DFT results

WSeS [P-6m2], +2.4% biaxial strain in the (0001) plane, other dimensions held | HSE06@PBE | calculated minimum direct energy gap 1.673 eV [measured: WSeS (alloy, P63/mmc): optical gap 1.77 eV (1 layer, micro-photoluminescence peak)]
In3AlN4 [No. 156] | r2SCAN+rVV10 | calculated minimum direct energy gap 0.580 eV
LaYAl2O6 [No. 123], under +1.5% shear between [110] and [001] | HSE06@PBE | calculated minimum direct energy gap 5.021 eV
MgCdF4 [No. 65], +1% equibiaxial strain in (001) | PBE+D3 | calculated minimum direct energy gap 4.394 eV
SnSiC2 [No. 115] | r2SCAN+rVV10 | calculated minimum direct energy gap 2.338 eV
LiBeAs [No. 129], under uniaxial strain of +1% in the [100] direction | GW (G₀W₀@PBE) | calculated minimum direct energy gap 1.911 eV
Li2ZrWO6 [No. 146] | DFT (PBE) | calculated minimum direct energy gap 3.301 eV
CaSn3O4, sheet | HSE06@PBE | calculated minimum direct energy gap 2.670 eV
marcasite-type RuAs2 [No. 58] | DFT (PBE) | calculated minimum direct energy gap 0.819 eV
Y2ScInN4 [No. 10], -0.5% equibiaxial strain in (010) | DFT (PBEsol) | calculated minimum direct energy gap 0.685 eV
hexagonal LiI | GW (G₀W₀@PBE) | calculated minimum direct energy gap 6.571 eV [measured: LiI (P63mc): optical gap 6.12 eV (film, exciton spectrum)]
AlBNAs [No. 187] | PBE0@PBE | calculated minimum direct energy gap 1.557 eV
HfSi2O6 [No. 21] | AM05 | calculated minimum direct energy gap 5.441 eV
spinel CdGa2O4 [No. 227], +1% (001) biaxial strain, out-of-plane dimension fixed | HSE06@PBE | calculated minimum direct energy gap 3.190 eV [measured: unstrained CdGa2O4 (Fd-3m): band gap 3.5 eV (powder, diffuse reflectance)]
SrPbHf2O6 [No. 123], in the unit cell of SrCaHf2O6 | DFT (r2SCAN) | calculated minimum direct energy gap 3.951 eV
HfZrSi2O8 [No. 119], under uniaxial strain of +1% in the [001] direction | HSE06@PBE | calculated minimum direct energy gap 7.193 eV
InTaN2O [No. 12] | HSE06@PBE | calculated minimum direct energy gap 1.985 eV
Li2TaNbO6 [No. 148] | DFT (PBEsol) | calculated minimum direct energy gap 2.992 eV
LaSO [No. 64] | HSE06@PBE | calculated minimum direct energy gap 3.146 eV
YInGa2O6 [No. 155] | DFT (r2SCAN) | calculated minimum direct energy gap 2.629 eV
In2GaAlP4 [No. 6] | PBE+D3 | calculated minimum direct energy gap 1.059 eV
CdZn5S5Se [No. 156] | revPBE+D3(BJ) | calculated minimum direct energy gap 1.415 eV
ScAlN2 [No. 156], under uniaxial strain of +3.6% in the [11-20] direction, other dimensions fixed | hybrid DFT (HSE06) | calculated minimum direct energy gap 4.322 eV
CaPbAl4Te8 [No. 89] | HSE06@PBE | calculated minimum direct energy gap 2.183 eV